Calculated properties

When rhombohedral Ni₃AuSi₆ [R3̄m, No. 166] is calculated with DFT (PBE), the magnetic moment is 0.00 μB per atom.

When Mo2IrCo [P3m1] is calculated with r2SCAN meta-GGA, the magnetic moment is 0.34 μB per atom.

We ran DFT (PBE) on orthorhombic YNi₅Sb [Pnma, No. 62] and found that its magnetic moment is 0.00 μB per atom.

We ran PBE+U on K2LiFeF6 [P-3m1] and found that its magnetic moment is 0.50 μB per atom.

When Ru2Co [Fmmm] is calculated with LDA (VWN), the magnetic moment is 0.76 μB per atom.

We ran DFT (PBE) on tetragonal LaCr₄C₄ [P4₂/n, No. 86] and found that its magnetic moment is 0.00 μB per atom.

We ran revPBE on cubic Mn₃Ge [Pm3̄m, No. 221] and found that its magnetic moment is 1.44 μB per atom. In the lab, Mn3Ge (D0_22, I4/mmm) shows a saturation moment per atom of 0.23 μB (298 K, composition Mn3.4Ge).

When orthorhombic Fe₂Pt₃Pd₃ [Cmmm, No. 65] (at a pressure of 20 GPa) is calculated with DFT-LDA, the magnetic moment is 0.99 μB per atom.

We ran r2SCAN meta-GGA on monoclinic V₃Mn₃Sn₂ [Pm, No. 6] (at a pressure of 5 GPa) (remark: doubtful) and found that its magnetic moment is 0.74 μB per atom.

When cubic Ti₃Sn [Fm3̄m, No. 225] is calculated with DFT (PBEsol), the magnetic moment is 0.38 μB per atom.

When monoclinic K₂Mn₂Ta₄O₁₃ [C2/m, No. 12] is calculated with PBE+U, the magnetic moment is 0.48 μB per atom.

We ran DFT (PBEsol) on cubic La₂TiFeO₆ [Fm3̄m, No. 225] and found that its magnetic moment is 0.40 μB per atom.

When tetragonal BaLaNi₂O₅ [P4/mmm, No. 123] is calculated with r2SCAN meta-GGA, the magnetic moment is 0.34 μB per atom.

We ran DFT (PBEsol) on Mn5CdS [P4/mmm] and found that its magnetic moment is 0.00 μB per atom.

We ran DFT (PBE) on trigonal FeNi₅ [P3̄m1, No. 164] and found that its magnetic moment is 0.95 μB per atom.

We ran r²SCAN+rVV10 on hexagonal Mo₂VReS₈ [P6̄m2, No. 187] and found that its magnetic moment is 0.13 μB per atom.

We ran PW91 on L10 NiFe [P4/mmm] (+0.5% biaxial strain in the (001) plane) and found that its magnetic moment is 1.63 μB per atom. Experimentally, unstrained Fe0.5Ni0.5 (alloy, Fm-3m) has a saturation moment per atom of 1.65 μB (magnetisation).

We ran DFT (PBE) on trigonal InScMn₂O₆ [P3̄m1, No. 164] (ferromagnetically ordered) and found that its magnetic moment is 0.78 μB per atom.

We ran WC on hcp Ni [P63/mmc] and found that its magnetic moment is 0.66 μB per atom. Experimentally, Ni (fcc, Fm-3m) has a saturation moment per atom of 0.604 μB.

We ran SCAN on CaFe2OS2 [Pmmn] and found that its magnetic moment is 1.33 μB per atom.

We ran HSE06 hybrid DFT on monoclinic GdGaO₃ [C2/m, No. 12] and found that its magnetic moment is 1.40 μB per atom.

When monoclinic VNiP₂S₆ [C2, No. 5] is calculated with r²SCANh, the magnetic moment is 0.10 μB per atom.

We ran LAK on monoclinic Sc₂BiFeO₆ [Cm, No. 8] (biaxial ε_∥ = +2%, (001) plane) and found that its magnetic moment is 0.50 μB per atom.

When cubic MoNiSi [F4̄3m, No. 216] is calculated with DFT (PBEsol), the magnetic moment is 0.49 μB per atom.